PBEsol run on LaYPt4Si4 (Cmmm), -0.5% [100] uniaxial strain finished: volume = 17.8 Å³ per atom
PET-MAD-S 1.6+D3(BJ) (machine-learned potential) run on W3MoSe8 (Imm2), -2% biaxial strain in the (010) plane finished: volume = 20.1 Å³ per atom
PBE+U run on BaCoV3O10 (P-1) finished: volume = 14.0 Å³ per atom
revPBE run on Pb3Zr2O7 (I4/mmm) finished: volume = 15.8 Å³ per atom
PBE run on Nb3Ni4B7 (Cmcm) finished: volume = 9.5 Å³ per atom
PET-MAD-S 1.6 (machine-learned potential) run on Pb4SnTe5 (I4/mmm) finished: volume = 34.6 Å³ per atom
PET-MAD-S 1.6 (machine-learned potential) run on In4PN3 (P-43m) finished: volume = 17.8 Å³ per atom
PET-OMat-S (machine-learned potential) run on alpha-manganese monotelluride (P6_3/mmc), -2% (0001) biaxial strain (remark: doubtful: it relaxed to a cell whose proportions differ from the given one's by over 8%) finished: volume = 23.0 Å³ per atom [experimental value: unstrained MnTe (P63/mmc): volume = 25.20 Å³/atom (diffraction)]